Relaxed structures from a DFT study of Cd on In's site in InN (P63mc)

They can include metastable forms and reference structures, such as a clean host or a free molecule. Learned potentials proposed many of the starting structures, and made any amorphous part.

A periodic cell (CdIn35N36, charge +1, net moment 2 μB), relaxed in DD-RSH-CAM with forces of up to 0.20 eV/Å left:
72
Lattice="10.6423 0 0 5.3212 9.2165 0 0 0 11.4437" pbc="T T T"
In 7.052 2.108 0.025
In 12.444 5.13 0.017
In 8.83 5.158 0.013
In 14.204 8.139 0.017
N 3.534 2.057 2.152
N 7.07 2.064 2.173
N 5.305 5.125 2.164
N 8.846 5.135 2.172
N 12.407 5.127 2.171
N 7.079 8.195 2.156
N 10.632 8.197 2.162
N 14.18 8.196 2.169
N 10.604 2.079 2.252
In 1.788 1.016 2.833
In 5.301 1.025 2.855
In 8.815 1.018 2.866
In 3.539 4.102 2.862
In 7.076 4.113 2.87
In 10.622 4.152 2.88
In 5.312 7.17 2.861
In 8.858 7.184 2.858
In 12.4 7.176 2.864
N 1.759 1.036 5.005
N 5.312 1.031 5.021
N 8.86 1.031 5.031
N 3.539 4.107 5.028
N 7.089 4.109 5.035
N 10.634 4.112 5.042
N 5.315 7.172 5.024
N 8.864 7.179 5.024
N 12.409 7.175 5.031
In 3.543 2.062 5.702
In 7.08 2.062 5.709
In 10.634 2.059 5.704
In 5.312 5.128 5.72
In 8.856 5.136 5.721
In 12.414 5.13 5.721
In 7.086 8.193 5.7
In 10.635 8.202 5.715
In 14.185 8.189 5.706
N 3.541 2.048 7.869
N 7.085 2.05 7.884
N 10.642 2.036 7.879
N 5.306 5.118 7.89
N 8.858 5.117 7.896
N 12.399 5.115 7.901
N 7.084 8.18 7.865
N 10.633 8.193 7.885
N 14.178 8.184 7.88
In 8.864 1.021 8.502
In 10.627 4.078 8.542
In 1.784 1.007 8.552
In 5.312 1.024 8.559
In 3.537 4.09 8.574
In 7.079 4.1 8.572
In 5.314 7.167 8.567
In 8.861 7.172 8.568
In 12.401 7.169 8.565
N 1.825 0.975 10.703
N 5.339 1.028 10.736
N 8.756 0.973 10.703
N 3.544 4.093 10.748
N 7.09 4.115 10.745
N 10.623 4.193 10.738
N 5.323 7.165 10.742
N 8.877 7.177 10.738
N 12.41 7.176 10.743
In 3.545 2.049 11.429
Cd 10.726 2.046 11.436
In 5.312 5.123 11.44
In 7.098 8.182 11.43
In 10.634 8.202 11.44

A periodic cell (CdIn35N36, charge +1, net moment 2 μB), relaxed in DD-RSH-CAM:
72
Lattice="10.6423 0 0 5.3212 9.2165 0 0 0 11.4437" pbc="T T T"
In 7.077 2.099 0.004
In 14.219 8.147 0.001
N 3.558 2.048 2.147
N 12.424 5.125 2.149
N 7.091 2.056 2.158
N 5.318 5.115 2.154
N 8.858 5.128 2.155
N 7.098 8.175 2.153
N 10.649 8.193 2.15
N 14.197 8.181 2.157
N 10.646 2.05 2.338
In 5.323 1.018 2.849
In 8.878 7.171 2.85
In 12.415 7.168 2.849
In 1.84 0.98 2.855
In 8.812 0.99 2.862
In 3.548 4.094 2.85
In 7.091 4.105 2.857
In 10.639 4.17 2.862
In 5.328 7.157 2.855
N 1.784 1.024 5.016
N 5.33 1.028 5.015
N 8.879 1.028 5.024
N 3.553 4.099 5.016
N 7.101 4.103 5.02
N 10.65 4.105 5.023
N 5.331 7.167 5.017
N 8.881 7.175 5.015
N 12.426 7.173 5.015
In 3.562 2.056 5.704
In 7.096 2.06 5.7
In 10.656 2.057 5.702
In 5.325 5.121 5.708
In 8.868 5.132 5.706
In 12.431 5.129 5.707
In 7.104 8.184 5.702
In 10.653 8.198 5.703
In 14.201 8.184 5.699
N 3.551 2.044 7.874
N 7.096 2.051 7.872
N 10.653 2.051 7.883
N 5.317 5.113 7.878
N 8.864 5.123 7.872
N 12.417 5.121 7.877
N 7.097 8.181 7.866
N 10.647 8.192 7.874
N 14.196 8.185 7.868
In 1.787 1.006 8.546
In 8.873 1.022 8.504
In 5.327 1.021 8.554
In 3.544 4.092 8.563
In 7.095 4.1 8.56
In 10.637 4.112 8.553
In 5.326 7.161 8.559
In 8.874 7.169 8.562
In 12.419 7.17 8.557
N 1.845 0.959 10.721
N 5.348 1.026 10.73
N 8.774 0.965 10.697
N 3.544 4.092 10.736
N 7.095 4.113 10.733
N 10.625 4.187 10.727
N 5.336 7.158 10.732
N 8.887 7.177 10.73
N 12.43 7.184 10.731
Cd 10.748 2.11 11.302
In 3.569 2.054 11.429
In 5.317 5.117 11.431
In 8.855 5.147 11.434
In 12.43 5.135 11.43
In 7.111 8.163 11.431
In 10.651 8.195 11.428
